PdFe₂Zr₅ (space group No. 140), Mo-for-Fe substitution (MoFe), 1 out of 8 / GGA-PBEsol / DOS within ~0.4 eV of E_F: 1.011 states/eV per atom
K₂SCl₆ (space group No. 225), neutral missing Cl atom (VCl), 36-site supercell / r²SCAN / average outward displacement of the defect's nearest neighbors: -0.229 Å / largest displacement magnitude among host-lattice atoms: 0.231 Å
Ru3RhPt (space group P3m1), Ga substituting for Pt (next to 6 Pt, 3 Rh and 3 Ru), 25% Ga / GGA-PBEsol / DOS within ~0.4 eV of E_F: 1.015 states/eV per atom
AlTa₄Ge (space group No. 97), As-for-Ge substitution (AsGe), 1 out of 4 / GGA-PBEsol / DOS within ~0.4 eV of E_F: 0.630 states/eV per atom
(10-10)-oriented ordered Zr₀.₅Ti₀.₅Mn₂ surface (space group No. 164), thickness t = 12.4 Å / GGA-PBEsol / specific surface energy: 2.79 J/m²
(11-20)-oriented ordered Hf₀.₅Ti₁.₅CN surface (space group No. 160), thickness t = 6.1 Å / GGA-PBEsol / specific surface energy: 3.37 J/m²
ordered Hf₀.₆Zr₀.₄Se₂ (space group No. 12), 2D sheet, 2 ML / vdW-DF3-opt1 / E_vac − E_VBM: 5.72 eV
Ga₂MoTa₂ (space group No. 127) / GGA-PBEsol / formation enthalpy: -0.21 eV per atom
(10-11)-oriented SnPd₂Ti₂ surface (space group No. 166), thickness t = 7.4 Å / HSE (remark: doubtful: it includes the strain energy of another functional's geometry) / specific surface energy: 1.68 J/m²
LiH₃Se₂O₆ (space group No. 7), neutral missing O atom (VO) (site 4 of 6), 48-atom simulation cell, with respect to the elemental phases / r²SCAN / energy of formation: 2.87 eV
Mg3MoO6 (space group R3), Sb substituting for Mg (site 1 of 3), 1 in 21 / MS-B86bl / calculated largest spacing between adjacent energy levels near the Fermi level: 2.162 eV / calculated energy separation between the highest filled and lowest empty states: 0.400 eV
Sb2SSeTe (space group C2/m), sheet, 1 layer / DFT-LDA / E_vac − E_VBM: 5.22 eV
Zn₅Ag₂Ir (space group No. 12), neutral N in an interstitial position (Nᵢ), 32-site supercell / HSE / DOS within ~0.4 eV of E_F: 0.224 states/eV per atom
Ru3Pt2 (space group I4/mmm), Ga substituting for Pt, 1 in 10 / r2SCAN+rVV10 / DOS within ~0.4 eV of E_F: 1.008 states/eV per atom
ordered Mg₀.₅Zn₀.₅Se (space group No. 65) / r²SCAN / average electron effective mass: 0.18 m0
(100)-oriented Al₂Cu₄Ag surface (space group No. 139), thickness t = 6.0 Å / r²SCAN / calculated band gap: 0.00 eV
(010)-oriented Ga₅AgCa₆ surface (space group No. 65), thickness t = 15.3 Å / r²SCAN (remark: doubtful: the cells may differ in a second way, such as a distortion that only some of them made, so their differences needn't come from the stated change) / vacuum work function: 3.17 eV
Mg2V2O7 (space group C2/m), (110) surface, 5.0 Å film / GGA-PBEsol / specific surface energy: 0.62 J/m²
FeSi-type ruthenium monosilicide (space group No. 198) / HSE / calculated largest spacing between adjacent energy levels near the Fermi level: 0.756 eV / calculated energy separation between the highest filled and lowest empty states: 0.756 eV; vs measured: band gap = 0.31 eV (activated resistivity)
ordered PbS₀.₅Se₀.₂₅Te₀.₂₅ (space group No. 166), Bi-for-Pb substitution (BiPb) (next to 3 S and 3 Se), 1 out of 16 / r2SCAN+SOC / substitution energy E_sub: 0.86 eV
ordered W₀.₅Mo₀.₅S₀.₅Se₁.₅ (space group No. 26) / rVV10 / hole effective mass (harmonic mean over directions): 0.912 m0 / arithmetic mean of the Voigt and Reuss shear moduli: 33.02 GPa / Hill-averaged Young's modulus: 81.67 GPa / VRH Poisson's ratio: 0.237
NbMo2ReS8 (space group Pmm2) / rVV10 / DOS within ~0.4 eV of E_F: 0.435 states/eV per atom
trigonal barium disilicide (space group No. 164), neutral Au in an interstitial position (Auᵢ), 27-site supercell / DFT-LDA / DOS within ~0.4 eV of E_F: 0.312 states/eV per atom
fluorite-type americium dioxide, N-for-O substitution (NO), 1 out of 16 / r²SCAN / substitution energy E_sub: 4.20 eV